Calculated properties

| Formula | Symmetry | Case | Functional | Remark | Result | lab value |
|---|---|---|---|---|---|---|
| orthorhombic Ge3NaP3 | Pmc21 | - | r2SCAN+rVV10 | - | computed band gap 1.32 eV | band gap 2.06 eV (powder, diffuse reflectance) |
| Zn4AlPS4 | I-4 | - | r2SCAN | - | hole mass in the heaviest direction 1.19 mₑ; holes' distance to the next band at their edge 0.00 eV; least vertical distance from the electrons' band to the next, near its edge 2.06 eV; holes' least distance to the next band, among the states near their edge 0.00 eV | - |
| Ti2NbGa | Cmcm | - | r2SCAN | - | volume 16.4 Å³/atom | - |
| beta-B2Mo | R-3m | - | r2SCAN | - | magnetic moment 0.00 μB/atom | - |
| ScTaO4 | C2/m | temperature: 300 | Boltzmann equation in PET-OMAD, on a structure that the potential relaxed and DFT didn't | - | share of the lattice thermal conductivity that is tunnelling between modes at 300 K by the Boltzmann equation in a learned potential 4 %; share of the heat-carrying phonons' scattering that is by four-phonon collisions at 300 K by the Boltzmann equation in a learned potential 5 %; free path beyond which half of the heat is carried at 300 K by the Boltzmann equation in a learned potential 39.6 nm | - |
| Zr2As3Se | P4mm | - | r2SCAN+rVV10 | - | volume 19.3 Å³/atom | - |
| trigonal SSeTi | P-3m1 | - | isotropic Eliashberg theory in PBEsol | - | superconducting temperature by isotropic Eliashberg theory 0.7 K | - |
| BaMg4Si2 | P42/mnm | - | r2SCAN+rVV10, for the best-conducting or the mean polarisation | above a zero of ε1 at 0.93 eV that is too damped to count | energy of the lowest plasmon for the best-conducting or the mean polarisation 11.88 eV | - |
| Na5AuSe12 | P21 | - | r2SCAN+rVV10 | - | volume 26.0 Å³/atom | volume 26.40 Å³/atom (diffraction) |
| rhombohedral LiO3Rh | R3c | - | r2SCAN | - | formation energy -1.15 eV/atom | - |
| cristobalite-type BO4P | - | - | PBEsol, quasi-harmonic to first order | - | mean linear thermal expansion at 300 K by PBEsol 6.5 10⁻⁶/K; mean linear thermal expansion from 300 to 1000 K by PBEsol 8.8 10⁻⁶/K; mean Grüneisen parameter at 300 K by PBEsol 0.49; thermal expansion along a at 300 K by PBEsol 10.3 10⁻⁶/K; thermal expansion along b at 300 K by PBEsol 10.3 10⁻⁶/K; thermal expansion along c at 300 K by PBEsol -1.1 10⁻⁶/K | linear thermal expansion coefficient 9 10⁻⁶/K (298 to 1273 K), linear thermal expansion coefficient 12.9 10⁻⁶/K (powder, in the basal plane, 298 to 1173 K, high-temperature X-ray diffraction), linear thermal expansion coefficient 2.1 10⁻⁶/K (powder, along c, 298 to 1173 K, high-temperature X-ray diffraction) |
| orthorhombic Ga2Se4Zn | Pmm2 | - | r2SCAN | - | volume 24.5 Å³/atom | - |
| tetragonal Al3CuLa | I4mm | - | PBEsol | - | resistivity at 300 K 13.4 μΩ cm | - |
| AuCu3-type LaSn3 | - | - | r2SCAN | - | resistivity at 300 K of a square wire 8 nm wide in r2SCAN 39.3 μΩ cm | - |
| Ca2MgGaN3 | Cm | - | r2SCAN | without LO-TO splitting | highest zone-center phonon 691 cm-1 | - |
| orthorhombic AsIn3Se3 | Pmm2 | - | r2SCAN+rVV10 | - | computed least direct gap 0.53 eV | - |